GFN1-xTB (tight binding) run on tetragonal ordered Ga0.4Al0.6As (I-4m2), -1.6% biaxial strain parallel to (001) finished: volume = 22.3 Å³ per atom
DFT-PBE run on AgAl (P63/mmc) finished: volume = 17.0 Å³ per atom [experiment: AgAl (R-3m): volume 17.18 Å³/atom (diffraction)]